r2SCAN+rVV10 gives Ta3MoS2 [P4mm] a density of 11.68 g/cm^3, an energy above the lowest-energy combination of other phases of 100 meV per atom, a cohesive energy per atom of 6.87 eV/atom and a total density of states (TDOS) at EF of 0.54 per eV per atom.

HSE06 predicts that Cs2KTaS4 [P213] has a calculated E_gap of 4.01 eV.

r2SCANh predicts that rock-salt nickel(II) oxide has a magnetic moment per atom of 0.00 Bohr magnetons per atom.

r2SCAN+U gives LiCoFe4O8 [R3m] an E_f of -1.66 eV/atom.

r²SCAN predicts that LiHg [Fm-3m] has a cell volume per atom of 20.6 Å^3/atom. Experimentally, LiHg (Pm-3m) has a volume of 17.76 Å³/atom (diffraction).

HSE06 gives SrPtO3 [R-3] a calculated Eg^dir of 3.07 eV.

HSE06 gives Cs2NaAcCl6 [Fm-3m] a calculated Eg^dir of 6.34 eV, a density of 3.40 g/cm^3 and an energy above the lowest-energy combination of other phases of 34 meV per atom.

HSE06 gives KCd4Sb3 [R-3m] a calculated Eg^dir of 0.06 eV.